Calculated properties

BN, (110) film, about 8 Å thick, with Al for the outermost B | revPBE | electron affinity 2.53 eV
Ti<sub>2</sub>S<sub>3</sub>Se (P3m1), V<sub>S</sub><sup>×</sup> (site 1 of 3), 24-atom simulation cell | DFT (LDA) (remark: doubtful) | density of states within about 0.4 eV of the Fermi level 0.465 states/eV per atom
NiZrF<sub>6</sub> (nickel zirconium fluoride) (Fm-3m), Cr<sub>Ni</sub>, substituted fraction x = 1/4 | DFT-PBE (remark: doubtful: the moment doesn't fit the electron count, so bands are partly filled on this k-mesh) | net spin moment of the cell 9.079 μB | largest spin moment on one atom 2.821 μB
2H-TaS<sub>2</sub>, ultrathin sheet, 4-layer slab | DFT (r2SCAN) | work function 6.06 eV [lab value: TaS2 (P63/mmc): work function = 5.6 eV]
ferroelectric orthorhombic ZrO<sub>2</sub>, F<sub>O</sub> (3-fold site), dopant: F, 6.25% | DFT-PBE | lattice constant a 5.323 Å | lattice constant b 5.114 Å | lattice constant c 5.162 Å | mean distance from the doped site to its 3 nearest neighbours 2.259 Å | change in volume per atom 0.810 %
GeSi2N4 (P21/m) | PBE+D3 | calculated widest gap near the Fermi level 3.742 eV | calculated gap between filled and empty levels 3.742 eV
Ga3AlIn2N6 (P31m), (10-10) surface, 4.9 Å film | HSE06@PBE | calculated band gap 1.86 eV
Nb<sub>2</sub>AsP (010) (Pc), 4.8-Å-thick slab | HSEsol | calculated band gap 0.00 eV
3C-Ag | DFT-PBE | density 10.06 g/cm³ | mean distance from Ag to its 12 nearest neighbours 2.931 Å [lab value: density = 10490 kg/m³ (>99% pure)]
Mo<sub>3</sub>WS<sub>4</sub>Se<sub>4</sub> (P3m1), V<sub>Mo</sub><sup>×</sup> (next to 6 Se), 36-atom cell, chemical potentials of the pure elements | DFT (LDA) (remark: doubtful: it includes the strain energy of another functional's geometry) | formation energy 5.49 eV
beta-NaFeO2-type ZnGeN<sub>2</sub> (100), 10.8-Å-thick slab | MACE-MPA-0 (machine-learned potential) | surface energy 1.51 J/m²
Al (Fm-3m) | PET-MAD-S 1.6 (machine-learned potential) | longitudinal speed of sound in a polycrystal 6.670 km/s | transverse speed of sound in a polycrystal 3.334 km/s | elastic Debye temperature 442.5 K [lab value: longitudinal speed of sound = 6.42 km/s (polycrystal, 295 K), transverse speed of sound = 3040 m/s, or 3.04 km/s (298 K, rolled), Debye temperature = 398 K (fcc)]
CoNiSi4 (Pmmn), (100) surface, 5.7 Å film | DFT (r2SCAN) (remark: doubtful) | density of states within about 0.2 eV of the Fermi level 0.479 states/eV per atom
wurtzite InAs (10-10) (P6<sub>3</sub>mc), 15.1-Å-thick slab | DFT-PBE | ionization potential 4.84 eV [lab value: InAs (F-43m): ionisation energy = 5.31 eV (photothreshold)]
TiMoSe<sub>4</sub> (titanium molybdenum selenide) (P-6m2), Bi<sub>Mo</sub>, substituted fraction x = 1/4 | DFT (LDA) | density of states within about 0.4 eV of the Fermi level 0.560 states/eV per atom
CrMn<sub>2</sub>O<sub>6</sub> (chromium manganese oxide), Fe<sub>Cr</sub> in a sheet, substituted fraction x = 1/4 | DFT-PBEsol (remark: doubtful: the moment doesn't fit the electron count, so bands are partly filled on this k-mesh) | net spin moment of the cell 32.23 μB | largest spin moment on one atom 2.824 μB
α-cristobalite SiO<sub>2</sub> (100), 7.6-Å-thick slab | DFT-PBE | electron affinity 2.49 eV [lab value: SiO2 (phase not stated): electron affinity = 0.9 eV]
Pb2TeS (R-3m), (11-20) surface, 8.9 Å film | revPBE (remark: doubtful: it includes the strain energy of another functional's geometry) | surface energy 0.11 J/m²
rock-salt TiN (Fm-3m) | DFT-PBEsol | volume 9.3 Å³ per atom [lab value: volume = 9.49 Å³/atom (diffraction)]
MoSeTe (Pmn21) | PBE+D3(BJ) | calculated band gap 0.00 eV
ZrTaB<sub>2</sub> (zirconium tantalum boride) (R-3m), Ta<sub>i</sub><sup>×</sup>, 28-atom simulation cell | DFT-PBE | density of states within about 0.4 eV of the Fermi level 0.310 states/eV per atom
ScAu2 (I4/mmm), (001) surface, 4.4 Å film | DFT (r2SCAN) (remark: doubtful: it includes the strain energy of another functional's geometry) | surface energy 1.36 J/m²
zinc-blende InSb | revPBE (remark: doubtful: it includes the strain energy of another functional's geometry) | formation energy -0.13 eV per atom [lab value: formation enthalpy = -0.158 eV/atom]
Au<sub>2</sub>AgPd intermetallic (P-6m2), (11-20) facet, 4.3-Å-thick slab | EAM (force field) | surface energy 1.30 J/m²